DFT results

Mo3Se2S2Te2 [Cm] by r2SCAN+rVV10 (remark: doubtful) => CBM effective mass 0.66 m_0
NaUO₃ [Pm3̄m, #221] by DFT (PBEsol) => V/N 15 Å³ per atom [measured: NaUO3 (Pnma): volume 14.11 Å³/atom (diffraction)]
Pt₅Pd₂Zn [I4/mmm, #139] by WC => calculated bandgap energy 0.0 eV
Ti2VSi2 [P4/mbm] by revTPSS => N(E) within ~0.2 eV of E_F 0.533 states/eV per atom
RhAl₂ [I4/mmm, #139] by SCAN => E_f -0.9 eV/atom
Li₂GeO₃ [Cmc2₁, #36] by DFT (PBEsol) => E_f -2.1 eV/atom
CdMnSe₂ [Cm, #8], ε_biax = -1.6% in the (001) plane by PET-OMat-S (machine-learned potential) => strain energy 3.521 meV atom⁻¹, mean in-plane stress σ_∥ (positive = tensile) -1.297 GPa
Co₅Mn₂ [C2/m, #12], at the lattice parameters of Co₅Pd₂ by DFT (PBEsol) (remark: doubtful) => net magnetic moment μ 1.8 μ_B/atom